DFT results

tetragonal TiO<sub>2</sub> (I4/mmm, tetragonal) by HSE06 → V/N 17.3 Å^3/atom; vs observed: TiO2 (P42/mnm): volume 10.40 Å³/atom (diffraction)
cubic Ca<sub>3</sub>Ga (Pm-3m, cubic) by r2SCAN → V/N 30.6 Å^3/atom
orthorhombic TlCuZrS<sub>3</sub> (Cmcm, orthorhombic) by r2SCAN → V/N 21.7 Å^3/atom
trigonal YGeTe (P-3m1, trigonal) by vdW-DF3-opt2 → V/N 28.2 Å^3/atom
HoPSe4 (P-1) by r²SCAN+rVV10 → V/N 26.8 Å^3/atom
Zr3Sb (Cmcm) by r2SCAN → V/N 22.9 Å^3/atom
rhombohedral RbRhTe<sub>2</sub> (R-3m, rhombohedral) by r2SCAN → V/N 29.5 Å^3/atom
monoclinic Y<sub>4</sub>MnFe<sub>7</sub>O<sub>20</sub> (P2, monoclinic) by r²SCAN+U → V/N 11.2 Å^3/atom